{"compound": "AuLiO₂", "space_group": "Cmcm", "method": "PBEsol", "cell volume per atom [Å³ per atom]": 12.4}
{"compound": "BiScS₃", "space_group": "R3c", "system": "+1.6% uniaxial strain along [1-100], other dimensions held", "method": "HSE06", "calculated energy band gap [eV]": 2.48}
{"compound": "In3PAs2", "space_group": "Pmm2", "method": "r2SCAN", "remark": "without LO-TO splitting", "highest Γ-point phonon frequency [1/cm]": 321}
{"compound": "Mo2Pb3Sb", "space_group": "Fmm2", "system": "on the lattice of Mo2Sn3Sb", "method": "AM05", "calculated energy band gap [eV]": 0.00}
{"compound": "PdOsLa₂", "space_group": "Amm2", "method": "HISS", "calculated energy band gap [eV]": 0.00}
{"compound": "Re₃S₂SeTe₃", "space_group": "Cm", "system": "at 6 GPa", "method": "HSE06+D3(BJ)", "near-Fermi-level density of states (DOS, window half-width ≈ 0.2 eV) [states/eV per atom]": 0.326}
{"compound": "Zr₂HfO₆", "space_group": "P-31m", "method": "AM05+U", "orientationally averaged effective hole mass (harmonic average) [m0]": 1.079}
{"compound": "YSc₃O₆", "space_group": "R-3", "method": "LDA", "calculated energy band gap [eV]": 4.00}
{"compound": "HfTaNbCu", "space_group": "F-43m", "method": "r2SCAN", "resistivity ρ at 300 K [uOhm cm]": 26.4}
{"compound": "Ir₄P₄Te₃S", "space_group": "R3", "system": "+1.5% biaxial strain in the (0001) plane", "method": "PBEsol", "remark": "without LO-TO splitting", "highest Γ-point phonon frequency [1/cm]": 394}
{"compound": "HgMgO₂", "space_group": "C2/c", "method": "PBEsol", "ε_s": 10.5}
{"compound": "Al₂AgNaS₄", "space_group": "I-4", "method": "r2SCAN", "frequency of the lowest Γ-point optical mode (negative values denote imaginary frequencies) [1/cm]": 59.84}
{"compound": "Cs₂Ca₂AsBi", "space_group": "P4mm", "method": "PBEsol", "cell volume per atom [Å³ per atom]": 39.8}
{"compound": "Ta₄SiC₂Sb", "space_group": "P-6m2", "method": "r2SCAN", "calculated energy band gap [eV]": 0.00}
{"compound": "Fe₃Ge", "space_group": "Fm-3m", "method": "HISS", "remark": "doubtful: the run may have ended in a false, metastable or unconverged electronic or spin state", "cell volume per atom [Å³ per atom]": 12.7, "expt.": "Fe3Ge (P63/mmc): volume = 12.21 Å³/atom (diffraction)"}
{"compound": "AlGa₂In₂As₃P₂", "space_group": "Cm", "method": "PBEsol", "cell volume per atom [Å³ per atom]": 23.7}
{"compound": "SbSO", "space_group": "I4/mmm", "method": "PBEsol", "remark": "without LO-TO splitting", "highest Γ-point phonon frequency [1/cm]": 509}
{"compound": "rock-salt AlN", "system": "+0.8% uniaxial strain along [111]", "method": "r2SCAN", "calculated energy band gap [eV]": 5.43, "expt.": "unstrained AlN (hexagonal, P63mc): band gap = 6.28 eV (0 K)"}
{"compound": "NiLaSb₂", "space_group": "P4/nmm", "method": "LDA", "near-Fermi-level density of states (DOS, window half-width ≈ 0.2 eV) [states/eV per atom]": 0.656}
{"compound": "Al₅Ru₃", "space_group": "Pmm2", "method": "PBEsol", "K_0 [GPa]": 165}
{"compound": "SrSbBiO₆", "space_group": "P312", "system": "-3% uniaxial strain along [11-20]", "method": "HSE06", "calculated direct gap E_g,dir [eV]": 3.541}
{"compound": "ScAg₂NaCl₆", "space_group": "R-3", "system": "-1% uniaxial strain along [1-100]", "method": "HSE06", "cell volume per atom [Å³ per atom]": 24.5}
{"compound": "AgPtMg₂", "space_group": "Pmmm", "method": "HSE06", "near-Fermi-level density of states (DOS, window half-width ≈ 0.2 eV) [states/eV per atom]": 0.237, "average band velocity magnitude at E_F [10⁵ m/s]": 10.84}
{"compound": "Cs4KRb3Te4", "space_group": "P-43m", "method": "PBEsol", "K_0 [GPa]": 12}
{"compound": "ScZn₂LiSe₄", "space_group": "I-42m", "system": "at 1 GPa", "method": "PET-OMat-S (machine-learned potential)", "cell volume per atom [Å³ per atom]": 24.5}
{"compound": "TaZrAg", "space_group": "Cmme", "method": "PBEsol", "frequency of the lowest Γ-point optical mode (negative values denote imaginary frequencies) [1/cm]": 26.79, "λ_ep": 0.962, "300 K electron mean free path [nm]": 2.508}
{"compound": "K₂CsSbO₄", "space_group": "I-42m", "system": "at 5 GPa", "method": "vdW-DF3-opt2", "cell volume per atom [Å³ per atom]": 19.0}
{"compound": "Sn₂Ir₂Mg", "space_group": "P-3m1", "method": "r2SCAN", "remark": "without LO-TO splitting", "highest Γ-point phonon frequency [1/cm]": 298}
{"compound": "AlAuS₂", "space_group": "R-3m", "method": "r2SCAN", "ε_s": 9.7}
{"compound": "AgNiBa₂As₂", "space_group": "P-6m2", "method": "PBEsol", "remark": "doubtful", "resistivity ρ at 300 K [uOhm cm]": 35.2}
{"compound": "Zn₂Cd₂MgO₅", "space_group": "R3m", "method": "HISS", "K_0 [GPa]": 129}
{"compound": "GaPtZrLi", "space_group": "F-43m", "method": "DD-r²SCANH", "calculated energy band gap [eV]": 1.83}